C1 Si3 [P3m1, No. 156] by DFT (PBEsol) => volume 14.6 Å³/atom
Mg4LaCd [P4/mmm] by r2SCAN meta-GGA => volume 24.7 Å³/atom
Pb2SeS [C2/m] by HSE06 hybrid DFT => volume 28.0 Å³/atom
calcium platinum lead oxide CaPtPb2O6 [Cmmm, No. 65] by r²SCAN+SOC => volume 14.1 Å³/atom
YZnGa intermetallic [P63mc, No. 186] by HSE06 hybrid DFT => volume 20.2 Å³/atom
TaMnIrAl intermetallic [F-43m, No. 216], +0.75% uniaxial strain along [111] by MACE-MPA-0 (machine-learned potential) => volume 14.3 Å³/atom
ordered CdSnS1.5Se0.5 [Cm, No. 8] by HISS => volume 25.3 Å³/atom
calcium tungsten fluoride CaWF6 [P312, No. 149] by DFT (PBEsol) => volume 15.3 Å³/atom
cesium lead fluoride CsPb2F5 [I4/mmm, No. 139] by r2SCAN meta-GGA => volume 19.4 Å³/atom
LaIrAu intermetallic [P-6m2, No. 187] by r2SCAN meta-GGA => volume 23.4 Å³/atom
2H-YCuO2, +1.6% biaxial strain in the (10-10) plane by PET-OMat-S (machine-learned potential) => volume 15.9 Å³/atom
BaPtAu4 intermetallic [Cmmm, No. 65], at 4 GPa by HSE06 hybrid DFT => volume 20.8 Å³/atom
Li3H3I2ClBr3 [Cm], -0.5% biaxial strain in the (001) plane by DFT (PBEsol) => volume 24.3 Å³/atom
stannite Cu2CdSiTe4 [I-42m] by MS1 => volume 27.6 Å³/atom
ordered K1.5Na0.5Te2O5 [Pm, No. 6] by r²SCAN+D3(BJ) => volume 20.3 Å³/atom
zirconium titanium silicide ZrTiSi [P4/nmm, No. 129] by r2SCAN meta-GGA => volume 17.6 Å³/atom
As3 Bi3 Ga1 In5 [P3m1, No. 156] by DFT (PBEsol) => volume 31.9 Å³/atom
RuPtCoNi5 intermetallic [P4/mmm, No. 123] by DFT (PBEsol) => volume 11.4 Å³/atom
TiSi2O6 [C2] by PET-OMAD-S (machine-learned potential) => volume 14.9 Å³/atom
K1 Na1 O4 Se1 [I-4, No. 82] by HSE06 hybrid DFT => volume 20.8 Å³/atom
Rb1 Sb1 Te2 [R-3m, No. 166] by DFT (PBEsol) => volume 36.3 Å³/atom
ordered CuIn0.5Al0.5Se2 [I-42m, No. 121] by DFT (PBEsol) => volume 22.6 Å³/atom
ordered RbGaSe0.5Te1.5 [C2, No. 5] by DFT (PBEsol) => volume 35.0 Å³/atom
hcp calcium [P63/mmc, No. 194] by DFT (PBEsol) => volume 40.8 Å³/atom; vs measured: Ca (Fm-3m): volume = 43.93 Å³/atom (298 K, diffraction)
Ga5Sn intermetallic [Cmmm, No. 65] by HSE06 hybrid DFT (remark: doubtful: it relaxed to a cell whose proportions differ from the given one's by over 8%) => volume 20.1 Å³/atom
Al1 As1 In2 P2 [P-3m1, No. 164] by PET-MAD-S 1.6 (machine-learned potential) => volume 19.8 Å³/atom
Al3 As4 In3 Sb2 [P3m1, No. 156], at 1 GPa by MS0 => volume 27.5 Å³/atom
francium gallium sulfide FrGaS2 [C2/c, No. 15] by optB86b-vdW => volume 31.1 Å³/atom
LaAgW2O8 [I-4] by PET-OMAD-S (machine-learned potential) => volume 14.0 Å³/atom
titanium tantalum tin selenide TiTaSnSe6 [P3m1, No. 156] by DFT-LDA => volume 21.7 Å³/atom
Al1 As1 P1 Tl1 [Cc, No. 9] by DFT (PBEsol) => volume 24.7 Å³/atom
CuCd2GaTe4 [I-42m] by r2SCAN meta-GGA => volume 31.1 Å³/atom